Computed values

- zinc-blende CdS [F-43m]: r2SCAN meta-GGA Tr(κL)/3 at 300 K 16.27 W/(m K), κl,avg (300 K, no isotope scattering) 17.21 W/(m K) [expt.: CdS (phase not stated): thermal conductivity 0.16 W/(cm K) (300 K, lattice part)]
- Cu₂Sr₂SSeF₂ [P4mm]: SevenNet-l3i5 (machine-learned potential) arithmetic mean of the Voigt and Reuss shear moduli 26.46 GPa, VRH-averaged elastic modulus E 69.26 GPa, stiffness matrix element C11 113.8 GPa, stiffness matrix element C12 30.27 GPa, stiffness matrix element C13 44.64 GPa, stiffness matrix element C33 80.10 GPa
- ordered ZrTe₀.₅S₀.₅ [Pmc2₁]: MACE-MPA-0 (machine-learned potential) incompressibility 87 GPa
- silicon carbide (SiC) [P4₂/mnm], ε_biax = +1.6% in the (001) plane, all other strains zero: r2SCANh theoretical min. direct gap 4.099 eV [expt.: unstrained SiC (cubic, F-43m): smallest direct gap 6.0 eV (300 K)]
- AuS₂Cl [C222₁]: PET-OMat-S+D3(BJ) (machine-learned potential) volume 24.4 Å³ per atom
- Al₃As₂N [Cmc2₁]: DFT (PBEsol) ΔHf -0.67 eV per atom
- Sn₂CaSb [P4/mmm]: HSE06 hybrid DFT DOS within ~0.2 eV of EF 0.446 states/eV per atom
- ScYC [P2/m], [010] axis strained by +2.4%, remaining dimensions unchanged: HSE06 hybrid DFT theoretical band gap 0.00 eV
- Al₄CdO₇ [C2/c]: r2SCAN meta-GGA highest phonon frequency at q = 0 for the cell used in the calculation 926.8 1/cm
- In₃Ni₂ [P3̄m1], (112̄0) plane strained biaxially by +1%: WC DOS within ~0.2 eV of EF 0.338 states/eV per atom
- PdO2 [R-3m]: optPBE-vdW lowest zone-centre optic mode frequency (negative when imaginary) 462.7 1/cm
- Ca₄P₂IBr [P2/m]: PBEsol+SOC (remark: without LO-TO splitting) highest optical phonon frequency at Γ 290 1/cm
- TiGe [Cmcm]: PBEsol+DMFT largest persistent d-electron local moment in the paramagnet 0.080 μB, maximum equal-time d-shell moment 1.559 μB, mass enhancement factor 1.141
- V₄WZr [F4̄3m]: DFT (PBEsol) volume 14.8 Å³ per atom
- fct iron platinum, uniaxial [100] strain of +3%: HSE06 hybrid DFT net magnetization 1.90 μB/atom [expt.: unstrained FePt (P4/mmm): net moment 1.7 μB/atom]
- PtPdIr₈ [P4/m]: DFT (PBEsol) polycrystalline longitudinal sound velocity 5.369 km s⁻¹, polycrystalline transverse sound velocity 3.038 km s⁻¹, Debye temperature ΘD from the average sound velocity 415.7 K
- Co₃Fe₂ [I4/mmm]: DFT-LDA DOS within ~0.2 eV of EF 0.846 states/eV per atom, spin polarization ratio near the Fermi energy -61.00 %, largest local magnetic moment (spin contribution) 2.582 μB
- GaYCO [R3̄m]: HSE06 hybrid DFT theoretical min. direct gap 2.585 eV
- AlZn₃Ca [I4mm], cell parameters taken from SrZn₃Al: optPBE-vdW DOS within ~0.2 eV of EF 0.467 states/eV per atom
- Au₂NiSi [I4/mmm]: HSE06 hybrid DFT volume 14.7 Å³ per atom
- ZnMoNbTi [P4mm], uniaxial [001] strain of -1%: r2SCAN meta-GGA (remark: without LO-TO splitting) highest optical phonon frequency at Γ 280 1/cm
- InRuMg [Pmmm]: HISS DOS within ~0.2 eV of EF 0.384 states/eV per atom, Fermi velocity averaged over the Fermi surface 7.096 10⁵ m/s, arithmetic mean of the Voigt and Reuss shear moduli 47.92 GPa, VRH-averaged elastic modulus E 124.0 GPa, VRH Poisson's ratio 0.293, polycrystalline longitudinal sound velocity 4.955 km s⁻¹
- Ge₂Si [P3̄m1]: DFT (PBEsol) volume 21.8 Å³ per atom
- GaAlIn₂P₃As [Cm]: DFT-LDA theoretical band gap 0.78 eV